Simulation summary

## Sc₄AsS₂ [Cmcm, #63]
r2SCAN meta-GGA results
net moment: 0.00 μB/atom

## LiMnVO₄ [Cmcm, #63], gap: HSE06, wavelength: 193, period: 100, width: 30, height: 200
r2SCAN+U with the gap of HSE06, with independent particles results
film's refractive index n at 193 nm: 2.16
film's extinction coefficient k at 193 nm: 0.97

## Ba₂(CN₂)F₂ [Cmce, #64], temperature: 900, bands: hse06, carriers: holes, doping: 19
strained cells' stresses (r2SCAN) results
longitudinal modulus, as AMSET was given it: 92 GPa

## Sc₃SiS₂ [Immm, #71]
DFT (PBEsol) results
bulk modulus: 97 GPa

## spodumene (LiAlSi₂O₆)
Boltzmann equation in r2SCAN results
share of the lattice thermal conductivity that is tunnelling between modes at 300 K by the Boltzmann equation in r2SCAN: 20.00 %
ratio of the best direction's lattice thermal conductivity to the worst's at 300 K by the Boltzmann equation in r2SCAN: 1.79
lattice thermal conductivity in its worst direction at 300 K by the Boltzmann equation in r2SCAN: 3.61 W/(m K)
mean width of the phonons, as a share of their frequency, in r2SCAN at 300 K: 4.9 %
mean lattice thermal conductivity in r2SCAN at 300 K: 4.66 W/(m K)
experimental value: thermal conductivity 5.65 W/(m K) (spodumene, 298 K, natural)

## Sc₂WO₆ [P4₂/mnm, #136]
r2SCAN meta-GGA results
calculated Kane energy of the transition across the least direct gap: 0.00 eV

## Na₅TaO₅ [C2/c, #15]
r2SCAN meta-GGA results
density: 4.09 g/cm³
energy above competing phases: -1 meV/atom
cohesive energy: 4.71 eV/atom

## Li₂Cd₂O₃ [R3̄m, #166], temperature: 300
Boltzmann equation in r2SCAN results
mean lattice thermal conductivity in r2SCAN at 300 K: 5.3 W/(m K)
lattice thermal conductivity in its worst direction at 300 K by the Boltzmann equation in r2SCAN: 4.27 W/(m K)
ratio of the best direction's lattice thermal conductivity to the worst's at 300 K by the Boltzmann equation in r2SCAN: 1.36
mean width of the phonons, as a share of their frequency, in r2SCAN at 300 K: 4.3 %
share of the lattice thermal conductivity that is tunnelling between modes at 300 K by the Boltzmann equation in r2SCAN: 8.12 %

## Ba₂Te₃ [I4₁md, #109]
r2SCAN meta-GGA results
shear modulus: 13 GPa
Young's modulus: 34 GPa

## PbHoCuSe₃ [Pnma, #62]
r2SCAN+rVV10 results
shear modulus: 27 GPa
Young's modulus: 71 GPa

## SrBe₂N₂ [I4/mcm, #140], gap: G0W0, wavelength: 1310, height: 262
MPB, on r2SCAN with the gap of G0W0 from r2SCAN results
least pitch of two waveguides at 1310 nm: 1975 nm

## U2Fe3Si [P63/mmc]
DFT (PBEsol) results
net moment: 0.00 μB/atom

## Ag5I4Cl [R3m]
r2SCAN meta-GGA results
density: 5.33 g/cm³
energy above competing phases: 21 meV/atom
cohesive energy: 2.41 eV/atom

## Mg4Se3S [R3m]
Boltzmann equation in r2SCAN+rVV10 results
share of the lattice thermal conductivity that is tunnelling between modes at 300 K by the Boltzmann equation in r2SCAN: 1.03 %
ratio of the best direction's lattice thermal conductivity to the worst's at 300 K by the Boltzmann equation in r2SCAN: 1.49
lattice thermal conductivity in its worst direction at 300 K by the Boltzmann equation in r2SCAN: 12.17 W/(m K)
mean width of the phonons, as a share of their frequency, at 300 K by the Boltzmann equation in r2SCAN: 0.73 %
mean lattice thermal conductivity at 300 K by the Boltzmann equation in r2SCAN: 16.15 W/(m K)

## Fe₃Ni₂ [R3̄m, #166], (0001)-oriented surface
r2SCAN meta-GGA results
work function: 3.72 eV

## Ti₈O₁₃ [R3̄, #148]
r2SCANh, of the electrons alone, at long wavelengths results
birefringence: 0.081
refractive index: 3.756

## β-MgMoO4 [C2/m]
r2SCAN, of the electrons alone, at long wavelengths results
birefringence: 0.029
refractive index: 1.779
experimental value: refractive index 1.83 (powder, at 589 nm, middle principal value, grain immersion in white light)

## Ti₃Zn₂Ga [Cmmm, #65], (001)-oriented surface
r2SCAN meta-GGA results
surface energy: 2.12 J/m2

## Ca₂PI [R3̄m, #166]
r2SCAN meta-GGA results
volume: 29.7 Å³/atom
experimental value: volume 29.75 Å³/atom (diffraction)

## CuAu-I Ga₀.₅Al₀.₅As
r2SCAN+rVV10 results
bulk modulus: 76 GPa

## Tc₂Fe₃Al₃ [Immm, #71], (114)-oriented surface
r2SCAN meta-GGA results
surface energy: 2.06 J/m2

## ordered Ta₀.₅Nb₀.₅O₂ [I4₁, #80]
r2SCAN meta-GGA results
density: 8.00 g/cm³
energy above competing phases: 47 meV/atom
cohesive energy: 7.13 eV/atom

## Li₂GeO₃ [Cmc2₁, #36], temperature: 300
DFT (PBEsol) results
lattice thermal conductivity along c at 300 K by the Boltzmann equation in PBEsol: 15.37 W/(m K)

## gamma-Ca₂SiO₄
r2SCAN meta-GGA results
static permittivity: 7.6

## SrZnOSe [P6₃mc, #186], (101̄0)-oriented surface
r2SCAN meta-GGA results
surface energy: 0.53 J/m2

## Sr₄As₂O [I4/mmm, #139]
HSE06 hybrid DFT results
calculated least direct gap: 1.90 eV

## RbC₃O₃ [C2/m, #12]
r2SCAN+rVV10 results
remark: with a line 74% as strong at 368 cm⁻¹
strongest Raman line between 120 and 400 cm⁻¹: 124 cm⁻¹

## Hf₃ZrN [P1̄, #2]
r2SCAN meta-GGA results
energy of formation: -0.83 eV/atom

## PrFeCo4 [P-6m2]
r2SCAN meta-GGA results
remark: 4f moments left out
largest atomic moment: 2.91 μB
magnetisation: 1.20 T
size of the spin polarisation at Fermi level: 54 %
lead of parallel spins over the best other order: 73 meV per magnetic atom

## scheelite-type NaTcO₄, temperature: 300, mass of: Na, mass: 107.9
Boltzmann equation in r2SCAN, with Na's mass set to 107.9 results
share of the lattice thermal conductivity that is tunnelling between modes at 300 K by the Boltzmann equation in r2SCAN, with one element's mass changed: 27.08 %
share of the heat-carrying phonons' scattering that is by four-phonon collisions at 300 K by the Boltzmann equation in r2SCAN, with one element's mass changed: 28.6 %
free path beyond which half of the heat is carried at 300 K by the Boltzmann equation in r2SCAN, with one element's mass changed: 1.8 nm
lattice thermal conductivity along a at 300 K by the Boltzmann equation in r2SCAN, with one element's mass changed: 0.84 W/(m K)
lattice thermal conductivity along b at 300 K by the Boltzmann equation in r2SCAN, with one element's mass changed: 0.84 W/(m K)
lattice thermal conductivity along c at 300 K by the Boltzmann equation in r2SCAN, with one element's mass changed: 0.72 W/(m K)

## Hf₂AsO₂ [I4/mmm, #139]
r2SCAN meta-GGA results
bulk modulus: 180 GPa

## CsV₂I₆ [P3̄1m, #162]
r2SCAN meta-GGA results
remark: with spin-orbit coupling
energy above competing phases: 33 meV/atom